Compound	Symmetry	System	Method	Remark	Average volume per atom [A^3/atom]	lab value
MgZnSiO$_4$	C2/m, No. 12	-1% uniaxial strain along [010]	CHGNet 0.3.0 (machine-learned potential)	-	11	-
TiSn4S10	P-3m1	-	MACE-MPA-0+D3(BJ) (machine-learned potential)	-	21	-
NaZn$_2$Ge$_2$	I4/mmm, No. 139	-2% uniaxial strain along [001]	MACE-MPA-0 (machine-learned potential)	-	20	-
TiZrO$_4$	Pc, No. 7	-	MACE-MPA-0 (machine-learned potential)	-	11	-
ZrMoSe$_3$Te	P3m1, No. 156	-	r2SCAN+rVV10	-	24	-
SiGe	Cm	-	Tersoff (force field)	-	21	-
hafnium(IV) oxide (HfO$_2$)	Pca2$_1$, No. 29	-	CHGNet 0.3.0+D3(BJ) (machine-learned potential)	-	11	HfO2 (P21/c): volume = 11.53 Å³/atom (diffraction)
W$_2$Mo$_2$GeSi$_7$	P4mm, No. 99	+1.2% biaxial strain in the (001) plane	r²SCAN	-	14	-
tetragonal barium metatitanate	P4mm, No. 99	+2% uniaxial strain along [100]	LDA	-	12	unstrained BaTiO3 (P4mm): volume = 12.85 Å³/atom (diffraction)
tetragonal lead(II) titanate	-	-	PBEsol	-	13	volume = 12.62 Å³/atom (298 K, diffraction)
HfTiW$_4$	F$\bar{4}$3m, No. 216	-	PET-OMat-S (machine-learned potential)	-	18	-
aluminium trifluoride (AlF$_3$)	Pm$\bar{3}$m, No. 221	-1.5% uniaxial strain along [001]	PBEsol	-	12	unstrained AlF3 (R-3c): volume = 10.92 Å³/atom (diffraction)
Nd$_2$CoO$_4$	Fmmm, No. 69	-	rigid-ion Morse (force field)	not the ground state	14	-
LaRhAs	I4$_1$md, No. 109	-	r²SCAN	-	22	volume = 21.84 Å³/atom (diffraction)
quartz-type germanium(IV) oxide	-	-	PBEsol	-	14	volume = 13.53 Å³/atom (diffraction)
Sn$_7$C	P$\bar{4}$3m, No. 215	-	GFN1-xTB (tight binding)	-	28	-